S4SnV (space group No. 10) by PBE+D3(BJ) → lowest ω_opt(Γ) (< 0 if imaginary) -68.11 cm⁻¹
Hf2STe5Zr (space group No. 8) by HSE03 → calculated E_g 0.00 eV
wurtzite GaN (space group No. 186), (10-10) surface, 8.3 Å film by DFT (LDA) (remark: doubtful: it includes the strain energy of another functional's geometry) → γ_surf 1.97 J m⁻²
O5Ta2 (space group No. 65) by MACE-MPA-0+D3(BJ) (machine-learned potential) → E_form -3.02 eV atom⁻¹; vs measured: O5Ta2 (phase not stated): formation enthalpy = -2027 kJ/mol
PtSn3Te8 (space group No. 164) by DFT-PBEsol → density of states N(E) averaged over approximately E_F ± 0.4 eV 0.553 states/eV per atom
HgIn2Te4 (space group C2) by DFT-PBEsol → unit-cell parameter a 8.802 Å, lattice parameter b 12.35 Å, lattice constant c 6.227 Å, crystal density 6.519 g cm⁻³, avg. NN distance r_NN 2.805 Å, mean separation ⟨d⟩ between indium and its 4 closest neighbors 2.806 Å; vs measured: HgIn2Te4 (defect chalcopyrite (uncertain), I-4): density = 6.3 g/cm³
Ge3Si (space group No. 186) by DFT-PBEsol → unit-cell parameter a 3.964 Å, lattice constant c 13.02 Å, crystal density 4.611 g cm⁻³, avg. NN distance r_NN 2.425 Å, smallest separation between two non-hydrogen atoms 2.419 Å
Y3In3AlGaN8 (space group Cm) by DFT (LDA) (remark: doubtful: the cell and its end members may not have kept one structure) → enthalpy of mixing ΔH_mix from the Cm end members Y3In3Al2N8 and Y3In3Ga2N8 -2.180 meV/atom
tetragonal LaVO4 (space group I41/amd), (100) surface, 7.5 Å film by DFT-PBE → calculated E_g 3.13 eV; vs measured: LaVO4 (P21/c): optical gap = 3.4 eV (roughly, from a Tauc plot that assumes an indirect gap, at room temperature, by diffuse reflectance, on a polycrystal)
GePtZr (space group No. 216), tantalum incorporated on the zirconium sublattice (Ta_Zr), 1 in 8 by PET-OMat-S (machine-learned potential) → substitution energy 1.66 eV
TaNb2MoAl12 (space group Pmmm), neutral Al vacancy (site 6 of 6), 32-atom cell, from the pure elements by PET-OMat-S (machine-learned potential) → E_f 1.95 eV
CoRuTa2 (space group No. 123), (110) surface, 8.5 Å film by PET-OMat-S (machine-learned potential) → γ_surf 2.03 J m⁻²
Se2Sn (space group No. 180), (10-11) surface, 10.1 Å film by hybrid DFT (HSE06) (remark: doubtful: the cells may differ in a second way, such as a distortion that only some of them made, so their differences needn't come from the stated change) → IP 6.48 eV
ScNbGa2, (110) film, about 8 Å thick, with Ta for the outermost Nb by DFT-PBEsol → density of states N(E) averaged over approximately E_F ± 0.2 eV 0.756 states/eV per atom
tetragonal SrHfO3 (space group I4/mcm), (100) surface, 5.7 Å film by DFT-PBEsol → γ_surf 1.18 J m⁻²
BeO (space group No. 136) by HSE06@PBE → calculated maximum gap around the Fermi energy 9.059 eV, calculated energy gap between occupied and unoccupied states 9.059 eV; vs measured: BeO (wurtzite, P63mc): band gap = 10.6 eV